{"formula": "NbWSe2Te2", "sg": "P3m1", "case": "-1.5% biaxial strain in the (0001) plane", "xc": "rev-vdW-DF2", "strain normal to the (0001) plane [%]": 0.648}
{"formula": "PtCu", "sg": "Pm-3m", "xc": "revPBE", "remark": "doubtful: it includes the strain energy of another functional's geometry", "formation energy [eV per atom]": -0.08}
{"formula": "baddeleyite-type NbNO", "case": "(001) biaxial strain, ε∥ = +3%, ε⊥ = 0", "xc": "GGA-PBEsol", "mean distance to the nearest neighbour [Å]": 2.038, "shortest distance from Nb to its first shell of neighbours [Å]": 2.020, "longest distance from Nb to its first shell of neighbours [Å]": 2.279}
{"formula": "wurtzite AlP", "sg": "P63mc", "case": "on the lattice of GaP", "xc": "GGA-PBEsol", "static dielectric constant": 10.6, "measured": "unstrained AlP (F-43m): static permittivity = 9.8 (compilation)"}
{"formula": "Sr4HfO6", "sg": "R-3c", "xc": "SCAN", "remark": "doubtful: it includes the strain energy of another functional's geometry", "formation energy [eV per atom]": -3.30}
{"formula": "InGaS3", "sg": "Cm", "case": "+1.5% (010) biaxial strain", "xc": "GW (G0W0@PBE)", "calculated band gap [eV]": 1.75, "measured": "unstrained InGaS3 (P61): band gap = 2.73 eV (imaging spectroscopic ellipsometry)"}
{"formula": "MoReSe4", "sg": "Cm", "xc": "DFT-LDA", "density of states within about 0.2 eV of the Fermi level [states/eV per atom]": 0.456}
{"formula": "delafossite copper scandium oxide", "sg": "R-3m", "xc": "r2SCAN meta-GGA", "volume [Å³ per atom]": 12.8, "measured": "volume = 12.75 Å³/atom (diffraction)"}
{"formula": "NiCu2Al2", "sg": "R3m", "xc": "SevenNet-l3i5 (machine-learned potential)", "bulk modulus [GPa]": 151}
{"formula": "TaMoS4", "sg": "P-6m2", "xc": "PBE+D3(BJ)", "lowest optical phonon at the zone centre (negative if imaginary) [cm⁻¹]": 27.22}
{"formula": "Fe3Co2Pd5", "sg": "C2/m", "case": "+0.8% biaxial strain in the (100) plane", "xc": "SevenNet-l3i5 (machine-learned potential)", "energy relative to the unstrained cell [meV/atom]": 1.549, "mean in-plane stress, positive in tension [GPa]": 2.246}
{"formula": "Ni3Si", "sg": "Pm-3m", "case": "+2% biaxial strain in the (001) plane, other dimensions held", "xc": "GGA-PBEsol", "remark": "doubtful", "density of states within about 0.2 eV of the Fermi level [states/eV per atom]": 0.470}